First-principles data

| Compound | Space group | System | Theory | Remark | Result | observed |
|---|---|---|---|---|---|---|
| ZrNBr | Pmmn | sheet, 3 layers | r²SCAN+D3(BJ) | - | harmonic average of the effective mass of holes over crystal directions 0.527 m₀ | - |
| WSeTe | P6_3mc | two-dimensional crystal, N = 3 layers | rVV10 | - | cleavage energy 0.53 J/m2 | - |
| ordered RbO3I0.5Br0.5 | R3m | N incorporated on the O sublattice (next to 1 I), 4.17% N-doped | r²SCAN+D3(BJ) | - | total magnetization of the cell 1 Bohr magnetons; largest local magnetic moment (spin contribution) 0.629 Bohr magnetons | - |
| FeB-type TiSi | Pnma | Nb incorporated on the Ti sublattice, 12.5% Nb-doped | DFT (PBE) | - | cell parameter a 6.530 angstrom; b 3.658 angstrom; unit-cell edge length c 5.020 angstrom; ⟨dNN⟩ (dopant site, 7-fold coordination) 2.650 angstrom; volumetric strain based on volume per atom 0.452 % | - |
| BN | F-43m | - | DFT (PBEsol) | - | volume 5.9 A^3/atom | volume 5.91 Å³/atom (diffraction) |
| ordered GaAs0.75Sb0.25 | R3m | - | PW91 | - | calculated gap between the highest occupied and lowest unoccupied levels 0.000 eV | - |
| TaSbO5 | Pm | Ti incorporated on the Sb sublattice, 1 out of 4 | DFT (PBE) | doubtful | total magnetization of the cell 0.401 Bohr magnetons; largest local magnetic moment (spin contribution) 0.056 Bohr magnetons | - |
| ordered W0.5Mo0.5SeTe | P3m1 | neutral W interstitial, biaxially strained by +2.25% in the (0001) plane, supercell of 24 atoms, pure-element chemical potentials | DFT-LDA | doubtful: it includes the strain energy of another functional's geometry | ΔEf 3.70 eV | - |